When unstrained MgVO3 (Cmmm) is measured, the volume is 13.88 Å³/atom (diffraction).
Task: estimate the hybrid DFT (HSE06) result for MgVO3 (magnesium vanadium oxide) (space group #63) (+1.6% biaxial strain parallel to (100)).
Answer: volume per atom 14.2 A^3/atom

Q: What does hybrid DFT (HSE06) give for RbTlPdF3Br (space group #6) (+2% biaxial strain parallel to (001))?
A: The theoretical Eg^dir is 3.026 eV.

Task: estimate the DFT (r2SCAN) result for Na2SrSbH (space group #123).
Answer: mass density 3.565 g/cm3, average nearest-neighbor distance ⟨dNN⟩ 2.637 Å, length of lattice vector a 4.798 Å, c lattice constant 5.186 Å and mean distance d_avg of the 2 nearest atoms from the Sr site 2.593 Å

Task: estimate the DFT (r2SCAN) result for Cs2ZnH4 (space group I4/mmm).
Answer: theoretical Eg^dir 2.280 eV

Task: estimate the hybrid DFT (HSE06) result for Li2CaLa3Co3Cu3 (space group #5) (remark: doubtful: this method may have relaxed the cell to another structure than the given one).
Answer: electronic density of states near the Fermi level (within about 0.4 eV) 0.425 states/eV per atom

Task: estimate the PBE0 result for Zn2GeSiSb4 (space group #82).
Answer: volume per atom 28.0 A^3/atom

Q: What does PET-OMat-S (machine-learned potential) give for the Hf-Li-Zn compound HfLiZn (space group #187) (remark: without LO-TO splitting)?
A: The highest phonon wavenumber at q = 0 (without LO–TO splitting) is 413 1/cm.

Q: What does MVS give for CoCrF6 (cobalt chromium fluoride) (space group #148) (cell parameters taken from CoWF6)?
A: The electronic density of states near the Fermi level (within about 0.2 eV) is 1.485 states/eV per atom, the spin polarization near the Fermi level is -18.14 % and the maximum local spin moment is 3.205 μ_B.